DFT results

According to HSE06, monoclinic Cu$_{2}$SiSe$_{3}$ in Cc, monoclinic has a computed electronic band gap of 1.40 eV. According to r2SCAN, monoclinic WTi$_{3}$ in P2$_{1}$/m, monoclinic has a V/N of 16.8 Å³/atom. At the r2SCAN level, monoclinic zirconia in P2$_{1}$/c, monoclinic shows a V/N of 11.8 Å³/atom. Experiment gives it a volume of 11.73 Å³/atom (298 K, diffraction). According to r2SCAN+rVV10, zincblende zinc sulfide in F$\bar{4}$3m, cubic has a shear modulus of 35.4 GPa and a Young's modulus (Y) of 92.7 GPa. In the lab, it shows a shear modulus of 33 GPa (cubic, polycrystal, 293 K) and a Young's modulus of 74.5 GPa (Cleartran). At the r2SCAN level, monoclinic CsNaB$_{10}$O$_{18}$H$_{4}$ in Pc, monoclinic shows a magnetic moment per atom of 0.00 Bohr magnetons per atom. At the r2SCAN level, rhombohedral NiSrH$_{6}$ in R$\bar{3}$m, rhombohedral shows a bulk elastic modulus of 41 GPa. At the r2SCAN level, monoclinic Zn$_{3}$NaRbO$_{4}$ in Cm, monoclinic shows a magnetic moment per atom of 0.00 Bohr magnetons per atom. At the r2SCAN+rVV10 level, GeI2Cl2 in C2/c shows a shear modulus of 4 GPa and a Young's modulus (Y) of 11 GPa. At the r2SCAN level, a tetragonal Al$_{2}$TiSi(110) slab in I4/mmm, tetragonal shows a work function φ of 4.03 eV. According to r2SCAN, the (111) surface of orthorhombic LaYO$_{3}$ (lanthanum yttrium oxide) in Ibca, orthorhombic has a surface energy σ of 0.84 J/m2. At the r2SCAN level, tetragonal Pt$_{4}$Si in P4/nmm, tetragonal shows a D$_{calc}$ of 17.45 g/cm³, a formation energy with respect to competing phases of 4 meV/atom, an atomisation energy per atom of 5.96 eV/atom and a density of states at the Fermi energy of 0.45 per eV per atom. According to r2SCAN, monoclinic K$_{3}$BAs$_{2}$ in C2/c, monoclinic has a magnetic moment per atom of 0.00 Bohr magnetons per atom. At the r2SCAN level, tetragonal CoK$_{2}$CsO$_{2}$ in I4/mmm, tetragonal shows a heat of formation of -1.23 eV/atom. According to r2SCAN, an orthorhombic Sn$_{2}$Al$_{2}$Co$_{3}$(011) slab in Immm, orthorhombic has a surface energy σ of 1.60 J/m2. According to r2SCAN, the (201) surface of BaTe3 in P-421m (remark: perhaps lowered by a distortion) has a surface energy σ of 0.33 J/m2. At the derived from DFT (r2SCAN) level, In2O3 in Ima2 shows a r2SCAN mean-field band gap underlying one-shot GW of 0.96 eV. At the HSE06 level, Ba13Nb14O42 in P-1 shows a D$_{calc}$ of 6.62 g/cm³ and a formation energy with respect to competing phases of 17 meV/atom. At the G0W0 with the Bethe-Salpeter equation (from r2SCAN) level, monoclinic BSe$_{2}$ (boron diselenide) in P2$_{1}$/c, monoclinic shows a lowest direct exciton energy (G0W0+BSE) of 2.56 eV and a computed excitonic binding energy entering the optical bandgap of 0.73 eV. According to r2SCAN, orthorhombic Ir$_{2}$W in Pnma, orthorhombic has a magnetic moment per atom of 0.00 Bohr magnetons per atom. At the r2SCAN level, hexagonal Pt$_{8}$LaBaB$_{2}$ in P6/mmm, hexagonal shows a heat of formation of -0.76 eV/atom. According to HSE06 fit to orders, CoH6C4O6 in P21/c (transition: Néel) has a paramagnetic Curie temperature θ$_{p}$ by energy-mapping analysis with HSE06 of -24 K. At the r2SCAN level, orthorhombic CdNa$_{2}$Cl$_{4}$ in Pbam, orthorhombic shows a D$_{calc}$ of 3.02 g/cm³, a formation energy with respect to competing phases of 5 meV/atom and an atomisation energy per atom of 2.99 eV/atom. According to r2SCAN, the (210) surface of Ti10OsSb5 in I422 has a surface energy σ of 1.40 J/m2. At the r2SCAN+U level, monoclinic Ti$_{2}$Cr$_{2}$LaCa$_{3}$O$_{12}$ in Pm, monoclinic shows a magnetic moment per atom of 0.00 Bohr magnetons per atom.